Calculated properties

| compound | symmetry | case | expt. | functional | result |
|---|---|---|---|---|---|
| L12 Pt3Sn | - | - | formation enthalpy = -200.8 kJ/mol (298 K, direct calorimetry) | DFT (r2SCAN) | enthalpy of formation -0.39 eV atom⁻¹ |
| Sr3GeO5 | P4/ncc, tetragonal | - | - | DFT (r2SCAN) | enthalpy of formation -2.79 eV atom⁻¹ |
| Mn5Pd10In4Sb | R-3m, rhombohedral | - | - | DFT (r2SCAN) | cell volume per atom 16.3 A^3/atom |
| KTaWO6 | Ima2 | - | - | DFT (r2SCAN) | ε_elec from r2SCAN 4.17 |
| Mn2Ga3 | Cmmm | - | - | DFT (r2SCAN) | maximum local magnetic moment 3.32 Bohr magnetons; magnetic polarization J 0.00 T; magnitude of the spin polarization at the Fermi level 0.00 %; energy of the lowest non-ferromagnetic order relative to the ferromagnetic state -37 meV per magnetic atom |
| AgAsSe | Pnma, orthorhombic | - | - | r2SCAN+rVV10 | calculated density 5.78 g/cm^3; energy relative to the most stable decomposition products 48 meV atom⁻¹; cohesion energy 3.04 eV atom⁻¹ |
| WFe2 Laves phase | - | (21-30) surface | - | DFT (r2SCAN) | E_surf 3.02 J/m² |
| Bi3TaO7 | C2221, orthorhombic | - | - | hybrid DFT (HSE06) | cell volume per atom 14.8 A^3/atom |
| Ti4BN2 | Cmcm, orthorhombic | - | - | DFT (PBEsol) | enthalpy of formation -1.42 eV atom⁻¹ |
| PrPt2Zn4 | P42/mnm | (210) surface | - | DFT (r2SCAN) | E_surf 1.28 J/m² |
| Ag2HgSe2 | P21/c | - | - | r2SCAN+rVV10 | enthalpy of formation -0.17 eV atom⁻¹ |
| CaScBi | I4/mmm, tetragonal | - | - | DFT (r2SCAN) | shear modulus 31 GPa; Young's modulus 76 GPa |
| Ti2SnN | P63/mmc, hexagonal | - | - | DFT (r2SCAN) | shear modulus 81 GPa; Young's modulus 203 GPa |
| RuB4 (ruthenium tetraboride) | Pmmn, orthorhombic | - | - | DFT (r2SCAN) | enthalpy of formation -0.09 eV atom⁻¹ |
| Na3LaO3 | Pm-3m | - | - | r2SCAN+rVV10 | B0 81 GPa |
| Cd4TeSe3 | Pmm2 | - | - | hybrid DFT (HSE06) | calculated direct gap Eg^dir 1.28 eV; calculated electronic band gap Eg with SOC included 1.14 eV |
| Cu2HgSnTe3S | Cm, monoclinic | - | - | r2SCAN+rVV10 | calculated density 6.53 g/cm^3; energy relative to the most stable decomposition products 35 meV atom⁻¹; cohesion energy 3.08 eV atom⁻¹ |
| Cd2Zn2Te3Se | C2, monoclinic | Se self-interstitial (Se_i) | - | the study of a defect in DD-RSH-CAM (with r2SCAN+rVV10's lattice and size correction) | DD-RSH-CAM donor ionization energy 1.86 eV; DD-RSH-CAM energy separation between the deepest defect level and the nearer of the VBM and CBM 0.34 eV |
| BaInAlTe4 | P4/nbm, tetragonal | - | - | DD-r2SCANH with spin-orbit coupling | smallest vertical gap relative to the band gap Eg, both from DD-r2SCANH 0.15 eV |
| MgHgSeS | R3m | interstitial H | - | r2SCAN+rVV10 | volume change on inserting one H atom 23.6 Å3; change in total magnetic moment of the cell on adding one H atom 0.00 Bohr magnetons |
| Hf3Nb2Al3 | P63/mcm, hexagonal | - | - | DFT (r2SCAN) | cell volume per atom 18.8 A^3/atom |
| NaZn11 | I41/amd, tetragonal | - | - | DFT (r2SCAN) | enthalpy of formation -0.08 eV atom⁻¹ |
| Hg8Cd3MnTe12 | P1, triclinic | (010) surface | - | r2SCAN+rVV10 | E_surf 0.29 J/m² |
| Zr7N8 | P-1, triclinic | - | - | r2SCAN, for its lowest face | specific surface energy 1.42 J/m²; work function 2.30 eV |